Calculated properties

As measured, RbGeCl3 (P21/m) has a volume of 30.86 Å³/atom (diffraction).
Task: estimate the HSE result for monoclinic RbGeCl₃ (P2₁/m).
Answer: mean atomic volume 33.3 Å³/atom